monoclinic ZnMgO2 (Pm, #6), (010) plane strained biaxially by +2%
functional: HSE06@PBE
calculated energy gap: 3.3 eV
experimental value: ZnMgO2 (alloy, P63mc): band gap 4.5 eV (film)

tetragonal PbCsBr2I (P4/mmm, #123), chemically ordered, P4/mmm
functional: PBEsol
calculated energy gap: 1.2 eV

hexagonal phosphorus pentafluoride (P63/mmc, #194)
functional: HSE06@PBE
calculated energy gap: 10.1 eV

tetragonal ZnCd2Se3 (I-4m2, #119), -3% biaxial strain in (001), no Poisson relaxation
functional: PBE0@PBE
calculated energy gap: 2.3 eV
experimental value: unstrained ZnCd2Se3 (alloy, P63mc): band gap 1.99 eV (295 K, photoluminescence)